Calculated properties

orthorhombic lanthanum lutetium oxide, +0.8% biaxial strain in the (010) plane by DFT (PBEsol) → electron effective mass m* 1.89 m_e
2H-SiC (P63mc), +0.75% biaxial strain in the (10-10) plane by GFN1-xTB (tight binding) → cell volume per atom 11 Å³/atom [measured: unstrained SiC (P63mc): volume = 10.34 Å³/atom (diffraction)]
cubic niobium nitride by MS2 (remark: doubtful: it includes the strain energy of another functional's geometry) → ΔE relative to P63/mmc 174.8 meV atom⁻¹
In$_{2}$CuSbS$_{2}$ (#119) by PBE0 → computed lowest direct band-gap energy E$_{dir}$ 1.022 eV
Ni6GeSi (P4/mmm) by PET-OMAD-S (machine-learned potential) → cell volume per atom 11 Å³/atom
Sn$_{2}$In$_{3}$ (#12) by MACE-MPA-0 (machine-learned potential) (remark: doubtful: it relaxed to a cell whose proportions differ from the given one's by over 8%) → cell volume per atom 27 Å³/atom
ordered Cd$_{0.5}$Zn$_{0.5}$Se (#160), +2% biaxial strain in the (0001) plane by DFT (LDA) (remark: without LO-TO splitting) → highest phonon wavenumber at q = 0 (without LO–TO splitting) 217 cm^-1
PdAuMg$_{6}$ (#123) by PET-OMat-S (machine-learned potential) → K$_{0}$ 58 GPa
AlGa$_{2}$Lu$_{2}$N$_{5}$ (#107) by DFT (PBE) → cell volume per atom 11 Å³/atom
VNiSi (P-62m) by DFT (PBE) (remark: not the ground state) → formation energy from the elements -0.6 eV/atom
CrRuCN (R3m) by DFT (PBE) → formation energy from the elements 0.3 eV/atom
Ti3CN2 (P-3m1) by DFT (PBEsol) → formation energy from the elements -1.6 eV/atom
SnInCuO$_{4}$ (#26), at 7.5 GPa by DFT (PBEsol) → DOS near E$_{F}$ (about ±0.4 eV) 0.181 states/eV per atom
Ru$_{5}$W$_{4}$Ti (#123), +2.4% biaxial strain in the (001) plane by DFT (PBEsol) (remark: doubtful) → strain-induced change in total energy 21.02 meV atom⁻¹
CuGaO2 (P-6m2) by DFT (LDA) → cell volume per atom 11 Å³/atom [measured: CuGaO2 (R-3m): volume = 11.32 Å³/atom (diffraction)]
ordered CoGe$_{0.25}$Si$_{0.75}$ (#146), -2.25% biaxial strain in the (0001) plane by DFT (PBE) → a-axis lattice constant 6.193 angstrom, lattice constant c 7.967 angstrom, calculated density 7.391 g/cc, average nearest-neighbor distance 2.314 angstrom, distance from silicon to the closest atom in its first coordination shell 2.298 angstrom, maximum first-shell Si–neighbour separation r$_{max}$ 2.845 angstrom